According to PBE+D3(BJ), ordered Mg0.25Zn0.75SiN2 (P1) has a CBM effective mass of 0.35 m0.

At the PBEsol level, the (11-20) surface plane of Ca2SbCl (P3m1) (slab thickness = 4.6 Å) shows a surface energy of 0.45 J m⁻².

According to PET-OMat-S (machine-learned potential), the (0001) surface of D019 Ti3Sn (P63/mmc) (9.5 Å film) has a surface energy of 1.35 J m⁻².

At the PBEsol level, an Al dopant on a Ge site (site 2 of 2) in Ge3N4 (P31c) (substituted fraction x = 1/12) (remark: doubtful: the moment doesn't fit the electron count, so bands are partly filled on this k-mesh) shows a total spin magnetic moment of the cell of 0.500 Bohr magnetons and a largest atomic spin magnetic moment of 0.141 Bohr magnetons.

According to PBE+D3, the (11-20) surface plane of Al3PAs2 (P3m1) (slab thickness = 4.0 Å) has a CBM depth below vacuum of 3.72 eV.

At the PBE+D3(BJ) level, the (010) surface plane of Ga3Sb2P (Imm2) (slab thickness = 6.2 Å) shows a CBM depth below vacuum of 4.68 eV.

According to PBE, the (100) surface plane of rutile VO2 (P4_2/mnm) (slab thickness = 9.1 Å) (remark: doubtful: it includes the strain energy of another functional's geometry) has a surface energy of 0.59 J m⁻².

At the MACE-MPA-0+D3(BJ) (machine-learned potential) level, the (11-20) surface of Li2SbNbO6 (R-3) (5.1 Å film) shows a surface energy of 1.12 J m⁻².

At the AIREBO (force field) level, a neutral monovacancy (site 2 of 2) in C (C2/m) (36-site supercell, all Δμ = 0 relative to the elemental phases) (remark: doubtful: it includes the strain energy of another functional's geometry) shows an energy of formation of 7.72 eV.

At the r2SCAN level, P substituting for S (site 1 of 2) in LiHS (Pmc21) (1 in 8) shows a cell length a of 6.057 Å, a lattice parameter b of 4.028 Å, a unit-cell edge length c of 7.781 Å, a mean dopant–nearest-neighbour distance of 1.428 Å and a ΔV_atom/V_atom of 1.472 %.

According to PBE, Mg3Sc (Pm-3m) has an average volume per atom of 23.0 Å³/atom.

At the r2SCAN+D3(BJ)-ATM level, a P dopant on an O site (next to 4 Y) in LaYO3 (P-3m1) (substituted fraction x = 1/18) shows a calculated widest DOS gap near the Fermi level EF of 2.543 eV and a calculated highest occupied to lowest unoccupied eigenvalue gap of 0.405 eV.

Measurements on the (110) surface of AlSb (F-43m) find an ionisation energy of 5.22 eV ((110) face). At the PBEsol+D3 level, the (110) surface of AlSb (F-43m) (8.7 Å film) shows an ionisation energy of 4.87 eV.

At the PBEsol level, ordered PbSe0.5S0.5 (P4/mmm) shows an average volume per atom of 27.1 Å³/atom.

At the PBE level, a neutral O vacancy defect in cobalt blue (CoAl2O4) (supercell size: 28 atoms) shows a total spin magnetic moment of the cell of 0.000 Bohr magnetons and a largest atomic spin magnetic moment of 2.558 Bohr magnetons.

According to LDA, a nanosheet of Ga3Se2S (Cm) (1 layer thick) has an ionisation energy of 6.02 eV.